Compound; Symmetry; Case; Theory; Remark; Result; measured
Nb; Im-3m; (110) surface, 14.0 Å film; DFT-PBEsol; -; work function 4.6 eV; work function = 4.63 eV ((110) face)
NbTa₂Si₆; C222, #21; -; DFT-r2SCAN; -; density of states within about 0.2 eV of the Fermi level 0.321 states/eV per atom; -
moganite (silica); -; (001) surface plane, thickness t = 10.3 Å; DFT-r2SCAN; -; ionization energy 7.0 eV; SiO2 (amorphous): ionisation energy = 9.4 eV
tungsten trioxide (WO₃); P2₁/c, #14; N on the O site (site 2 of 3), x_N = 8.33%; DFT-HSE06; -; "calculated gap between filled and empty levels 0.673 eV; net spin moment of the cell 1 μB; largest spin moment on one atom 0.570 μB"; -
germanium nitride (Ge₃N₄); I4̄3d, #220; C on the N site, sublattice concentration 1/16; DFT-PBE; -; "lattice constant a 6.897 Å; mean distance from the doped site to its 3 nearest neighbours 1.917 Å; change in volume per atom 1.046 %"; -
ordered Hf₀.₅Zr₀.₅NI; R3m, #160; neutral N-site vacancy (next to 1 Hf and 3 Zr), vs. pure elements, 24 atoms/cell; SevenNet-l3i5 (machine-learned potential); doubtful: it includes the strain energy of another functional's geometry; formation energy 3.1 eV; -
ordered In₀.₂₅Ga₀.₂₅Al₀.₅N; Pm, #6; Mg on the Ga site, sublattice concentration 1/4; DFT-PBEsol; -; "lattice constant a 5.300 Å; lattice constant b 3.220 Å; lattice constant c 5.602 Å; mean distance from the doped site to its 4 nearest neighbours 2.042 Å; change in volume per atom 0.692 %"; -
WSnO₅; Pmc2₁, #26; -; DFT-PBEsol; doubtful; hole mass (harmonic mean over directions) 2.490 m_e; -
Mn2NiAuSb2; R3m; (11-20) surface, 4.3 Å film; DFT-PBE; doubtful; "density of states within about 0.2 eV of the Fermi level 0.298 states/eV per atom; spin polarisation near the Fermi level 74.81 %"; -
TiTeSe; -; free-standing 2D crystal; DFT-PBE; doubtful; work function 4.7 eV; -
AlGaO₃; R3c, #161; Ge on the Al site, sublattice concentration 1/8; BLYP; doubtful: it includes the strain energy of another functional's geometry; substitution energy 6.6 eV; -
ordered GeSe₀.₇₅S₀.₂₅; -; free-standing 2D crystal; HSEsol; doubtful: it includes the strain energy of another functional's geometry; energy of mixing from GeSe and GeS as such sheets 4.070 meV/atom; -
CuAgCo; P3m1, #156; (112̄0) surface plane, thickness t = 4.0 Å; DFT-r2SCAN; not the ground state; calculated band gap 0.0 eV; -
GeSiO4; Cmmm; (010) surface, 6.2 Å film; DFT-PBE; -; "mean distance to the nearest neighbour 1.793 Å; distance between the film's outermost nuclei 5.630 Å; shortest distance between two atoms 1.696 Å"; -
sodium sulfide (Na₂S); Pnma, #62; Cd on the Na site (3-fold site), sublattice concentration 1/16; DFT-PBEsol; doubtful: the moment doesn't fit the electron count, so bands are partly filled on this k-mesh; "net spin moment of the cell 0.628 μB; largest spin moment on one atom 0.098 μB"; -
CrCs₂S₂; Ibam, #72; Br on the S site, x_Br = 12.5%; DFT-PBEsol; -; "lattice constant a 7.262 Å; lattice constant b 13.69 Å; lattice constant c 6.519 Å; mean distance from the doped site to its 2 nearest neighbours 3.152 Å; change in volume per atom 3.763 %"; -
Hf2Zr3N5; Immm; (010) surface, 6.8 Å film; DFT-PBEsol; -; calculated band gap 0.0 eV; -
TaBGe₂; P3m1, #156; P on the Ge site (7-fold site), sublattice concentration 1/18; WC; doubtful: it includes the strain energy of another functional's geometry; substitution energy -0.2 eV; -
ordered In₀.₅Ga₀.₅AlO₃; R3, #146; -; HSE06@PBE; -; calculated band gap 4.9 eV; -
tin disulfide (SnS₂); -; neutral S-on-Sn antisite in a sheet, supercell of 36 atoms; DFT-HSE06; -; electron affinity 5.0 eV; -
Al₃PSb₂; Cm, #8; -; DFT-PBEsol; -; "lattice constant a 7.248 Å; lattice constant b 12.59 Å; lattice constant c 4.188 Å"; -
rock-salt TaC; Fm-3m; (001) surface, 4.5 Å film; DFT-PBE; -; work function 3.3 eV; work function = 4.3 eV ((001) face, experiment quoted from Aizawa)
laurionite-type HPbOBr; -; (100) surface plane, thickness t = 10.9 Å; LAK; -; calculated band gap 3.4 eV; -
ordered W₀.₅Mo₀.₅Se₂; Pmma, #51; free-standing 2D crystal, 4 layers thick; DFT-HSE06; -; calculated band gap 1.4 eV; W0.5Mo0.5Se2 (monolayer, P63/mmc): optical gap = 1.57 eV (monolayer, 300 K, photoluminescence)
CoNiCu; Imm2; -; DFT-r2SCAN; doubtful: it includes the strain energy of another functional's geometry; formation energy 0.1 eV/atom; -
CrB-type nickel monoboride; -; (100) surface plane, thickness t = 4.3 Å; DFT-PBE; -; work function 4.8 eV; -
Hf₂Al₄C₅; C2/m, #12; N on the C site (next to 5 Al), sublattice concentration 1/15; DFT-r2SCAN; -; density of states within about 0.4 eV of the Fermi level 0.071 states/eV per atom; -
Ga₂RuLi; Fm3̄m, #225; Zn on the Li site, sublattice concentration 1/8; DFT (LDA); doubtful: it includes the strain energy of another functional's geometry; substitution energy 1.3 eV; -
alpha-tin selenide; Pnma, #62; free-standing 2D crystal, thickness 1 layer; rev-vdW-DF2; -; formation energy -0.3 eV/atom; -
BaSrO2; R-3m; (11-20) surface, 7.6 Å film; DFT-r2SCAN; -; calculated smallest direct gap 2.209 eV; -
L12-ordered CuAu₃; -; (111) surface plane, thickness t = 11.5 Å; DFT-PBEsol; -; work function 5.3 eV; -
SnSi3; P3m1; (11-20) surface, 8.1 Å film, hydrogen-capped; DFT-PBEsol; -; ionization energy 4.8 eV; -